Simulation summary

FeCoPtNi (Pmmm) by DFT (PBEsol) => lowest optical phonon at the zone centre (negative if imaginary) 139.1 cm⁻¹
Li12As2BiP (Imm2), -1.2% uniaxial strain parallel to [010] by r2SCAN+D4 => computed smallest direct gap 1.636 eV
SrCuMn2F8 (Cmmm), lattice parameters set to SrCuFe2F8 values by DFT (PBEsol) => computed band gap 0.0 eV
C6H10BrNPbS2 (P-1) by PET-OMAD-S+D3(BJ) (machine-learned potential) => volume 11 Å³/atom
PdPtNi2Si4 (P1), P1 configuration, 33% heteroatomic pairs by MACE-MPA-0 (machine-learned potential) => formation energy -0.6 eV/atom
Mg6Si2NF (Fm-3m) by PET-MAD-S 1.6 (machine-learned potential) => shear modulus (Hill average) 51.24 GPa, Young's modulus (Hill average) 126.5 GPa, elastic constant C11 156.8 GPa, elastic constant C12 40.51 GPa, elastic constant C44 47.09 GPa, Poisson's ratio (Hill average) 0.234
ZrMoVN3 (Imm2) by PBEsol+DMFT => largest lasting moment of a d shell in the paramagnet 0.218 μB, largest instantaneous moment of a d shell 1.716 μB, mass enhancement of the quasiparticles 1.169
Ga2STe2 (Imm2) by DFT-LDA => hole mass (harmonic mean over directions) 0.279 m_e
CaNi2Sb2O4Se2 (I4/mmm), -2.4% uniaxial strain parallel to [110] by r2SCAN+rVV10 => mean transverse strain 0.591 %
LaV2B2 (I4/mmm) by DFT (r2SCAN) => density of states within about 0.2 eV of the Fermi level 0.714 states/eV per atom
Ag2ZnSiO4 (I-4) by AM05 (remark: doubtful) => hole mass (harmonic mean over directions) 2.177 m_e
TiVSn2S8 (P2/m), +2% biaxial strain in the (001) plane, other dimensions held by rev-vdW-DF2 => net magnetic moment 0.1 μB/atom
Ag5Pt4Ni (Pmmm) by DFT-LDA => bulk modulus 205 GPa
Ti4PtGa (I422), +1.6% isotropic strain within the (110) plane by SevenNet-l3i5 (machine-learned potential) => volume 17 Å³/atom
Sc4AlSeS2 (P2/m) by SevenNet-l3i5 (machine-learned potential) => bulk modulus 81 GPa
ScZrTaO6 (P-31c) by DFT (r2SCAN) => volume 12 Å³/atom
Ga5P2AsSb2 (I-4m2) by MS1 => volume 24 Å³/atom
TaMnPt6 (P4/mmm) by DFT (r2SCAN) => net magnetic moment 0.6 μB/atom
Sn2GeTeSe3 (P1) by hybrid DFT (HSE06) => computed band gap 0.0 eV
Sr3Al2In4 (C2/m) by DFT (PBEsol) => density of states within about 0.2 eV of the Fermi level 0.405 states/eV per atom, shear modulus (Hill average) 26.42 GPa, Young's modulus (Hill average) 64.77 GPa, Poisson's ratio (Hill average) 0.226, longitudinal speed of sound in a polycrystal 3.819 km/s, transverse speed of sound in a polycrystal 2.273 km/s
V2ReS6 (Cm) by HSEsol+SOC => density of states within about 0.2 eV of the Fermi level 0.301 states/eV per atom
Ta5In3 (Cmmm) by DFT (r2SCAN) => density 13.68 g/cm³, mean distance to the nearest neighbour 2.910 Å, lattice constant a 8.973 Å, lattice constant b 8.994 Å, lattice constant c 3.758 Å, mean distance from the Ta site to its 12 nearest neighbours 3.006 Å
Ti5VFe6 (Immm) by SevenNet-l3i5 (machine-learned potential) (remark: without LO-TO splitting) => highest zone-center phonon frequency 286 cm-1
Y4AsC2Se (P2/m) by DFT (PBEsol) => elastic Debye temperature 389.5 K
PbNiBiF (P4/nmm), -0.75% uniaxial strain along [001] by DFT (PBEsol) => energy relative to the unstrained cell 0.039 meV/atom, uniaxial stress, positive in tension -0.133 GPa
Ni2GeSi (P21) by DFT (PBEsol) => volume 12 Å³/atom
InN (P42/mnm) by GFN1-xTB (tight binding) => volume 18 Å³/atom; vs experimental value: InN (P63mc): volume = 15.39 Å³/atom (diffraction)
MAX-phase Ti2GaC, +1.5% isotropic strain within the (11-20) plane by SevenNet-0 (machine-learned potential) => volume 14 Å³/atom
BeMn4Se3Te2 (Imm2) by DFT (PBEsol) (remark: not the ground state) => volume 25 Å³/atom
Pb4GeSTe4 (I4mm) by DFT (r2SCAN) => mean electron effective mass 0.42 m_e
orthorhombic SiS2 (Ibam), +2% uniaxial strain parallel to [001] by LC-ωPBE => computed smallest direct gap 9.825 eV
Ti3Nb (Pmmn), +0.75% shear strain between [100] and [010] by DFT (r2SCAN) => mean distance to the nearest neighbour 2.759 Å, shortest distance from Ti to its first shell of neighbours 2.748 Å, longest distance from Ti to its first shell of neighbours 3.048 Å